Task: estimate the r²SCAN result for MgZn7O8 (space group Cm) ((100) plane strained biaxially by +0.8%).
Answer: mean atomic volume 12 Å3/atom

Q: What does r²SCAN give for NaLu2NbO6 (space group R3) (R3 ordered phase, 25% dissimilar pairs)?
A: The mean atomic volume is 13 Å3/atom.

Task: estimate the PBEsol result for Au6InSn (space group P-6m2).
Answer: formation enthalpy -0.1 eV/atom

Q: What does SG4 give for PbCd5Se4Te2 (space group P3m1)?
A: The formation enthalpy is -0.4 eV/atom.

Task: estimate the r2SCAN+D4 result for C17H22B10 (space group P-1) (at 2 GPa).
Answer: electron effective mass m* 3.50 m₀

Q: What does PET-OMAD-S (machine-learned potential) give for WPdTe3Se (space group P3m1)?
A: The mean atomic volume is 23 Å3/atom.

Task: estimate the PBEsol result for Ca2Ir2In (space group Immm).
Answer: formation enthalpy -0.4 eV/atom

Task: estimate the r²SCAN result for Zr2MoGe2 (space group P4/mbm).
Answer: length of lattice vector a 6.829 Å, lattice parameter c 3.829 Å, density ρ 7.879 g/cm3, mean nearest-neighbour distance 2.624 Å, shortest bond length from Ge to its first coordination sphere 2.539 Å and first-shell Ge bond distance (max.) 2.843 Å

Q: What does PET-OMat-S (machine-learned potential) give for Ti2MnRh2CuGa2 (space group P-4m2) (remark: without LO-TO splitting)?
A: The maximum zone-center phonon frequency (no LO-TO splitting) is 285 1/cm.

Q: What does r²SCAN give for VNi7Ge2 (space group I4/mmm) (4 GPa)?
A: The (V − V0)/V0 is -2.051 %.

Task: estimate the HSE06 result for HfPdCu (space group I4mm) (-1% biaxial strain in the (110) plane).
Answer: computed band gap Eg 0.0 eV

Task: estimate the HSE06 result for KIrSe2 (space group R-3m) (constrained to the KIrS2 lattice).
Answer: computed band gap Eg 2.1 eV

Q: What does PBEsol give for Sc3SiCP2N (space group Pm)?
A: The mean atomic volume is 15 Å3/atom.

Task: estimate the r²SCAN result for WSi2C3 (space group P3m1) (6 GPa).
Answer: N(E) within ~0.4 eV of EF 0.245 states/eV per atom

Q: What does PBEsol give for MoPt2Cd (space group P4/mmm)?
A: The formation enthalpy is -0.3 eV/atom.

Task: estimate the HSE06 result for rhombohedral boron nitride (1.5 GPa).
Answer: computed Eg^dir 6.139 eV
Experimentally, BN (hexagonal (layered), P63/mmc) has a smallest direct gap of 6.42 eV (film, 300 K, photocurrent excitation spectroscopy).

Q: What does r²SCAN give for GaB5P6 (space group P3m1) (-3% biaxial strain in the (10-10) plane)?
A: The lattice parameter c is 16.08 Å, the density ρ is 3.504 g/cm3, the mean nearest-neighbour distance is 1.955 Å, the shortest bond length from B to its first coordination sphere is 1.913 Å, the first-shell B bond distance (max.) is 1.998 Å and the out-of-plane strain ε⊥ for the (10-10) orientation is 0.931 %.

Task: estimate the MACE-MPA-0+D3(BJ) (machine-learned potential) result for In5Ga3Se7S (space group P3m1).
Answer: mean atomic volume 28 Å3/atom

Task: estimate the PET-OMAD-S (machine-learned potential) result for Ga2Al4P5As (space group P3m1) (-4.5% (0001) biaxial strain, out-of-plane dimension fixed).
Answer: strain energy per atom 55.92 meV per atom and mean in-plane stress σ∥ (positive = tensile) -10.54 GPa

Task: estimate the r2SCAN+D3(BJ) result for C2H2BClF3N (space group P-1).
Answer: lowest ω_opt(Γ) (< 0 if imaginary) 39.09 1/cm

Q: What does PBEsol give for NiPt (space group Amm2) (+1% axial strain in the [001] direction)?
A: The total magnetic moment per atom is 0.5 Bohr magnetons per atom.
Experiment gives unstrained NiPt (disordered, Fm-3m) a saturation moment per atom of 0.25 μB (disordered, vibrating sample magnetometer).

Q: What does PBEsol give for Ge4SSeTe2 (space group P-4m2)?
A: The density ρ is 5.533 g/cm3, the mean nearest-neighbour distance is 2.638 Å, the length of lattice vector a is 5.028 Å, the lattice parameter c is 7.796 Å and the average of the 4 shortest interatomic distances from the Ge site is 2.740 Å.

Q: What does LDA give for In2Al2STe3 (space group P3m1) ((0001) plane strained biaxially by +1%)?
A: The computed band gap Eg is 0.3 eV.

Q: What does vdW-DF-cx give for ScGa (space group Pnma) (on the lattice of ScSi)?
A: The computed band gap Eg is 0.0 eV.